{"formula": "ReCl3", "sg": "R-3m", "xc": "HSE06", "remark": "it relaxed far from the starting structure", "length of lattice vector a [Å]": 10.244, "unit cell dimension c [Å]": 24.823, "measured": "a = 10.33, c = 20.36 Å (single crystal, high-temperature form, hexagonal axes, X-ray diffraction)"}
{"formula": "cyclohexasulfur (sulfur)", "xc": "r²SCANh", "θ_Debye [K]": 167, "measured": "S (Fddd): Debye temperature = 165 K (for 0 to 10 K)"}
{"formula": "BeSO4", "sg": "I-4", "xc": "r²SCAN", "calculated bandgap energy [eV]": 7.9}
{"formula": "Ti2AlC MAX phase", "sg": "P6_3/mmc", "xc": "HSEsol", "length of lattice vector a [Å]": 3.025, "unit cell dimension c [Å]": 13.597, "measured": "a = 3.04, c = 13.6 Å (MAX phase)"}
{"formula": "ZnWO4", "sg": "P2/c", "xc": "PBE+U", "atomic volume [Å³ per atom]": 11, "measured": "volume = 11.03 Å³/atom (diffraction)"}
{"formula": "rutile nickel(II) fluoride", "xc": "optB86b-vdW", "ΔE_f [eV per atom]": -1.8, "measured": "formation enthalpy = -159.5 kcal/mol (rutile)"}
{"formula": "Na2WO4 (sodium tungstate)", "sg": "Fd-3m", "xc": "BLYP", "length of lattice vector a [Å]": 9.314, "measured": "a = 9.122 Å (cubic spinel, ceramic, 300 K, powder XRD)"}
{"formula": "Li2In2GeS6", "sg": "Cc", "xc": "PBEsol", "length of lattice vector a [Å]": 12.158, "lattice parameter b [Å]": 7.089, "unit cell dimension c [Å]": 12.120, "angle between the a and c axes [degrees]": 110.38, "measured": "a = 12.165, b = 7.084, c = 12.131 Å (single crystal, 296 K, single-crystal diffraction, on the paper's own axes)"}
{"formula": "CsSmCdSe3", "sg": "Cmcm", "xc": "AM05", "atomic volume [Å³ per atom]": 32, "measured": "volume = 31.66 Å³/atom (153 K, diffraction)"}
{"formula": "Hg2SO4", "sg": "P2/c", "xc": "HSE06+D3", "atomic volume [Å³ per atom]": 17, "measured": "volume = 16.61 Å³/atom (diffraction)"}
{"formula": "PbCu2O2", "sg": "C2/c", "xc": "HSE06+D3", "calculated bandgap energy [eV]": 1.5, "measured": "band gap = 1.7 eV (powder, optical measurement)"}
{"formula": "orthorhombic lithium copper vanadate", "xc": "RPBE", "remark": "it relaxed far from the starting structure; in its own antiferromagnetic order", "net spin moment [μB per atom]": 0.0, "measured": "saturation moment per atom = 0.1643 μB (single crystal, in a saturating field, along c, 1.3 K, pulsed-field magnetisation)"}